Computed values

Calculations on Mo2 N3 W1 [P63/mmc] ((0001) biaxial strain, ε = -1.6%) with GGA-PBEsol yield a density of states within about 0.4 eV of the Fermi energy of 0.457 states/eV per atom, a ΔE vs. the undeformed cell of 12.38 meV/atom and a mean in-plane stress σ_∥ (positive = tensile) of -12.45 GPa. Calculations on ordered Hf0.75Zr0.25O2 [Amm2] with SCAN (remark: doubtful) yield a hole effective mass m_h* harmonically averaged over directions of 1.265 m_0. With LDA, we obtain for rutile-type tantalum dioxide ((001) biaxial strain, ε = +1%) a density of states within about 0.2 eV of the Fermi energy of 0.373 states/eV per atom. Calculations on Ag1 Cs2 F6 Pd1 [Fm-3m] with GGA-PBEsol yield a calculated density of 5.841 g/cc, a mean nearest-neighbour distance of 2.300 Å, a lattice parameter along the a axis of 8.775 Å and a mean bond length between the Cs site and its 12 nearest neighbours of 3.105 Å. With GGA-PBE, we obtain for zinc metagermanate (ZnGeO3) [C2/c] (under uniaxial strain of +2.4% in the [001] direction) a mean atomic volume of 13 A^3/atom. Calculations on CuAu-ordered GaAs0.5Sb0.5 (lattice fixed to that of Ga2PSb) with GGA-PBE yield a modulus of rigidity (Hill average) of 34.77 GPa, a Young's modulus E in the Hill approximation of 89.15 GPa, an elastic modulus C11 of 120.6 GPa, an elastic modulus C12 of 32.06 GPa, an elastic modulus C13 of 51.62 GPa and an elastic modulus C33 of 101.9 GPa. Calculations on ordered Sn0.5Si0.5O2 [Cmmm] (+4.5% [010]/[100] shear strain) with MACE-MPA-0 (machine-learned potential) yield a ΔE vs. the undeformed cell of 4.641 meV/atom and a shear stress τ of 3.216 GPa. With vdW-DF2, we obtain for Co6 La1 Sn4 Y1 [P6/mmm] a mean atomic volume of 20 A^3/atom. Calculations on Pd1 Pt1 Si2 [Cc] ((010) biaxial strain, ε = +1%) with MACE-MPA-0 (machine-learned potential) yield a ΔE vs. the undeformed cell of 2.000 meV/atom and a mean in-plane stress σ_∥ (positive = tensile) of 2.120 GPa. With LDA, we obtain for Sr2ZrPbO6 [C2/m] a hole effective mass m_h* harmonically averaged over directions of 2.224 m_0. With r²SCAN, we obtain for Ge4 Si1 Sn1 [P3m1] ((11-20) biaxial strain, ε = -2.25%) (remark: without LO-TO splitting) a maximum zone-center phonon frequency (no LO-TO splitting) of 400 cm⁻¹. Calculations on Cd1 O4 Sn1 Zn2 [Imm2] with MACE-MPA-0+D3(BJ) (machine-learned potential) yield a mean atomic volume of 15 A^3/atom. Calculations on Al1 In2 O6 Sc1 [R3] (pressurized to 15 GPa) with HSE06 yield a computed direct gap E_g,dir of 5.179 eV. Calculations on C15 MgZn2 [Fd-3m] (geometry optimized from trigonal R32) with r²SCAN (remark: doubtful) yield an E − E(P63/mmc) of 0.46 meV/atom. With GGA-PBE, we obtain for Ga1 Se4 Ta1 [Cmmm] an E_form of -0.5 eV/atom. Calculations on Al4 As1 P2 Sb1 [Pmm2] (under uniaxial strain of -2% in the [010] direction) with GFN1-xTB (tight binding) yield a ΔE vs. the undeformed cell of 2.578 meV/atom and a σ_uniaxial (tensile > 0) of -1.867 GPa. Calculations on KCaF3 [Pm-3m] with GW (G₀W₀@PBE) yield a computed direct gap E_g,dir of 9.924 eV. When KCaF3 (Pnma) is measured, the band gap is 10.86 eV. Calculations on NiFe [R-3m] with GGA-PBEsol yield a mean atomic volume of 11 A^3/atom. Experiment gives NiFe (P4/mmm) a volume of 11.49 Å³/atom (diffraction). Calculations on Ca2 Hf1 O6 Zr1 [Fm-3m] (lattice fixed to that of Pb2HfZrO6) with r²SCAN yield a mean nearest-neighbour distance of 2.240 Å and a mean bond length between the Ca site and its 12 nearest neighbours of 2.932 Å. Calculations on Al1 Au1 Se1 Te1 [R3m] with BLYP yield an E_form of -0.4 eV/atom. With PET-OMAD-S (machine-learned potential), we obtain for ordered In0.5Ga0.5Se [I222] a lowest zone-centre optic mode frequency (negative when imaginary) of -44.61 cm⁻¹. Calculations on Mo1 N2 Ti1 [P4/mmm] with GGA-PBE yield a mean atomic volume of 10 A^3/atom. With GGA-PBEsol, we obtain for Se5 Ta1 V1 [I4mm] a mean atomic volume of 36 A^3/atom. Calculations on Ga1 In1 Se1 Te1 [R3m] ((0001) biaxial strain, ε = -1%) with PBE+D3(BJ) yield a perpendicular strain ε_⊥ along the (0001) normal of 0.771 %.